| formula | symmetry | method | shear modulus [GPa] | Young's modulus [GPa] | experiment |
|---|---|---|---|---|---|
| Ti$_{3}$SbN | Cmcm | DFT (r2SCAN) | 62.9 | 166 | - |
| Mn$_{2}$Co$_{4}$GaGe | R$\bar{3}$m | DFT (r2SCAN) | 108 | 275 | - |
| C40 VSi2 | P6422 | DFT (r2SCAN) | 163 | 379 | shear modulus 147.9 GPa (single crystal, Hill average of measured single-crystal elastic constants), Young's modulus 342.6 GPa (single crystal, Hill average of measured single-crystal elastic constants) |
| Hf3Pt4Sb4 | P-43m | DFT (r2SCAN) | 52 | 137 | - |
| Mn$_{2}$Fe | I4/mmm | DFT (r2SCAN) | 40 | 106 | - |
| zinc-blende HgSe | - | DFT (r2SCAN) | 13.6 | 37.5 | shear modulus 14.8 GPa (isotropic average of measured elastic constants) |
| Fe$_{4}$CoAl$_{2}$ | R$\bar{3}$m | DFT (r2SCAN) | 80 | 205 | - |
| PbMn$_{2}$F$_{6}$ | P$\bar{3}$1m | DFT (r2SCAN) | 21 | 56 | - |